La3Pd2Au3(110) surface (No. 63), 7.7 Å thin film / HISS / workfunction 3.2 eV
NbIrB3(001) surface (No. 63), 9.5 Å thin film / r2SCAN meta-GGA / workfunction 5.1 eV
Pd6Ag5Bi (Cmmm), (010) surface, 12.5 Å film / optB88-vdW / workfunction 4.9 eV
TaRhAl2(110) surface (No. 123), 8.3 Å thin film / SOGGA / workfunction 4.4 eV
Nb3AsP2(010) surface (No. 43), 3.6 Å thin film / BEEF-vdW / workfunction 4.4 eV
PtB (P-3m1), (10-10) surface, 15.9 Å film / DFT (PBEsol) (remark: doubtful) / workfunction 5.5 eV
VMoRu(100) surface (No. 129), 4.5 Å thin film / BEEF-vdW (remark: doubtful) / workfunction 4.2 eV
IrRhCo2(100) surface (No. 119), 5.4 Å thin film / vdW-DF-cx / workfunction 4.8 eV
L12 TiPt3 (Pm-3m), (311) surface, 5.9 Å film / r2SCAN+SOC / workfunction 4.8 eV; vs lab value: TiPt3 (Pm-3m): work function 5.02 eV (single crystal, (111) face, ultraviolet photoelectron spectroscopy)
LaRuIn4(001) surface (No. 51), 7.4 Å thin film / r2SCAN meta-GGA / workfunction 3.5 eV
Ba2Mg6In(100) surface (No. 12), 15.9 Å thin film / r2SCAN meta-GGA / workfunction 2.6 eV
Sc6Te3SeS2(010) surface (No. 12), 11.6 Å thin film / v2-sregTM / workfunction 3.2 eV